Simulation summary

[r²SCAN+rVV10] indium gallium arsenide InGa3As4 (space group No. 121), (211) surface: surface formation energy = 0.92 J/m^2
[r²SCAN] B4P4Zn (space group No. 166): volume per atom = 12.7 Å^3/atom
[r²SCANh] 6H-GaP (space group P63mc) (remark: without LO-TO splitting): highest phonon wavenumber at q = 0 (without LO–TO splitting) = 400 1/cm [experimental value: GaP (F-43m): highest zone-centre phonon 366 cm⁻¹ (300 K, infrared reflectivity)]
[Boltzmann equation in r²SCAN+rVV10] KMn2Sn2Te8Tl3 (space group No. 16), temperature: 300 (remark: without scattering by spins): isotropically averaged lattice contribution to the thermal conductivity at 300 K (vdW-corrected r2SCAN) = 0.35 W m⁻¹ K⁻¹, smallest eigenvalue of the κ_L tensor at 300 K (r2SCAN-BTE) = 0.22 W m⁻¹ K⁻¹, ratio of maximum to minimum directional lattice thermal conductivity at 300 K from the Boltzmann transport equation with the r2SCAN functional = 2.60
[HSE06] chalcopyrite magnesium silicon arsenide (space group No. 122): theoretical band gap E_g = 1.82 eV [experimental value: band gap 1.83 eV]
[PBEsol] C3Si2Ti5 MAX phase: density = 4.55 g/cm^3, signed distance to the hull of all other phases (positive above) = 5 meV/atom, DOS(E_F) = 0.29 per eV per atom
[r²SCAN] (110) tetragonal rhenium disilicide surface: surface formation energy = 0.34 J/m^2
[r²SCAN+rVV10] magnesium mercury telluride Mg2HgTe3 (space group No. 156), (01-14) surface: surface formation energy = 0.39 J/m^2
[r²SCAN] C3SiV6 (space group No. 11): proportion of the positive part of the thermal expansion coefficient α at 300 K cancelled by phonons with Grüneisen parameter γ < 0, from the r2SCAN functional = 0.00 %, r2SCAN full-QHA average linear CTE at 300 K = 6.1 ppm/K, mean linear CTE mismatch with 21 × 10⁻⁶/K at 300 K (r2SCAN) = 15.0 ppm/K
[HSE06] Cs3K7Zn4Sn4Te17 (space group R3m): theoretical lowest direct bandgap = 1.38 eV
[r²SCAN] ZnMn3O7 (space group R-3) (remark: the magnetic order is undecided): maximum atomic magnetic moment μ_max = 2.50 Bohr magnetons, magnetisation μ_0M = 0.90 T, lowest energy among non-FM spin configurations, referenced to FM = 0.0 meV per magnetic atom
[r²SCAN+rVV10] PtS (space group P42/mmc): density = 10.22 g/cm^3, signed distance to the hull of all other phases (positive above) = -100 meV/atom, cohesion energy = 5.12 eV atom⁻¹ [experimental value: density 10.04 g/cm³ (298 K), cohesive energy 4.83 eV per atom]
[r²SCAN+rVV10] InGa2Se4 (space group Imm2): E_f = -0.64 eV atom⁻¹
[r²SCAN+rVV10] CaGeTe2 (space group No. 6): density = 5.01 g/cm^3, signed distance to the hull of all other phases (positive above) = 47 meV/atom, cohesion energy = 3.77 eV atom⁻¹
[r²SCAN] Y-Mg-Cu compound YMg4Cu (space group No. 65), (230) surface: surface formation energy = 1.01 J/m^2
[r²SCAN] copper aluminum sulfide Cu4AlS5 (space group No. 82), (211) surface: surface formation energy = 0.66 J/m^2